Computed values

[r2SCAN] Al₂MoNb [P4mm]: density = 6.212 g/cm³, mean distance to the nearest neighbour = 2.722 Å, mean distance from Mo to its 14 nearest neighbours = 2.937 Å, mean distance from Nb to its 14 nearest neighbours = 2.958 Å
[PBEsol] CoCu₃Ni₄ [P3m1]: lattice constant a = 2.465 Å, lattice constant c = 16.31 Å
[HSE06] Ca₂O₆TeZn [R3]: computed widest gap near the Fermi level = 3.922 eV, computed gap between filled and empty levels = 3.922 eV
[PBEsol] YAg2In [Fm-3m], (110) surface, 7.3 Å film: density of states within about 0.2 eV of the Fermi level = 0.633 states/eV per atom
[SOGGA] B₂Fe₃Zr [P6/mmm], Cr_Fe defect, 1/18 substitution: density of states within about 0.4 eV of the Fermi level = 0.775 states/eV per atom, spin polarisation near the Fermi level = -37.73 %, net spin moment of the cell = 19.55 μB, largest spin moment on one atom = 1.282 μB
[PBEsol+DMFT] CrO₆Sr₂Ti [Fm-3m]: largest lasting moment of a d shell in the paramagnet = 1.888 μB, largest instantaneous moment of a d shell = 2.297 μB
[r2SCAN] tantalum disilicide [P3₂12], Sc_Ta defect, 1/9 substitution: density of states within about 0.4 eV of the Fermi level = 0.256 states/eV per atom
[HSE06] Bi₂IInSe₄ [C2/m]: computed widest gap near the Fermi level = 1.755 eV, computed gap between filled and empty levels = 1.755 eV
[PET-MAD-S 1.6 (machine-learned potential)] IrNb₂Pd [P4/mmm]: elastic constant C44 = 102.4 GPa, Poisson's ratio (Hill average) = 0.323, longitudinal speed of sound in a polycrystal = 5.072 km/s, transverse speed of sound in a polycrystal = 2.592 km/s, elastic Debye temperature = 342.5 K
[r2SCAN] α-vanadia [Pmmn]: computed widest gap near the Fermi level = 2.029 eV, computed gap between filled and empty levels = 2.029 eV [experimental value: optical gap 2.38 eV (orthorhombic layered (Pmmn), optical reflectance)]
[PBEsol+D3] AuCa₂Ga(010) slab [Amm2], film thickness 8.2 Å: work function = 3.08 eV
[r2SCAN] Al₂Au₈Mg [P-1]: density of states within about 0.4 eV of the Fermi level = 0.228 states/eV per atom
[r2SCAN] Ti2In2N [R-3m], (11-20) surface, 9.4 Å film: surface energy = 1.31 J/m2
[r2SCAN] Ba₅Ca(10-10) slab [P-62m], film thickness 19.1 Å (remark: doubtful: the cells may differ in a second way, such as a distortion that only some of them made, so their differences needn't come from the stated change): surface energy = 0.36 J/m2
[HSE06] BaBr₂HgO₂Pb(010) slab [Cm], film thickness 4.1 Å: computed smallest direct gap = 4.304 eV
[r2SCAN+rVV10] O₃PdTe [C2/m]: volume = 13.4 Å³/atom